Simulation summary

potassium pentafluoroaluminate [#123]
functional: HSE06
volume per atom: 16.6 Å3/atom
measured: volume = 16.45 Å³/atom (diffraction)

intermetallic Ca4Zn2NiRu3 [#8]
functional: HISS
theoretical bandgap energy: 0.00 eV

As2 Ga1 In5 N4 [#1]
functional: HSE06
DOS near E_F (about ±0.4 eV): 0.055 states/eV per atom
In3N2As–Ga3N2As mixing energy (Imm2 endmembers as reference): 16.02 meV per atom

calcium copper arsenide (CaCu2As2) [#164]
functional: AM05
DOS near E_F (about ±0.2 eV): 0.592 states/eV per atom